Simulation summary

We ran r²SCAN on neutral V_Ga in CuPt-ordered Ga2AsP (Ga-rich conditions) and found that its E_f is 3.9 eV. We ran r²SCAN on Y27GeB53 in P-6m2 and found that its V/N is 12 Å^3/atom. We ran r2SCAN+U on orthorhombic lithium molybdenum oxide LiMo2O4 in Imma and found that its bulk modulus B_0 is 91 GPa. When the (100) orthorhombic lithium gold silicide LiAu2Si surface in Pnma is calculated with r²SCAN, the work function Φ is 4.0 eV. We ran r²SCAN on Mg3(BO3)2 in Pnnm and found that its V/N is 9 Å^3/atom. Experiment gives it a volume of 9.29 Å³/atom (diffraction). We ran r²SCAN on orthorhombic scandium gallium technetium oxide Sc11Ga20TcO48 in F222 and found that its shear modulus G is 82 GPa and its Young's modulus is 212 GPa. We ran HSE06 on monoclinic Sr2Mg(BO3)2 in C2/m and found that its calculated smallest valence-to-conduction band separation at the same k-point is 6.52 eV and its calculated band gap with SOC is 6.52 eV. Measurements on it find an optical gap of 7.21 eV (single crystal, UV cut-off edge in transmission). We ran r2SCAN+rVV10 on neutral V_S in monoclinic Cu2CdSnTe2S2 in C2 and found that its net magnetic moment of the vacancy supercell relative to the pristine supercell is 0.00 μB.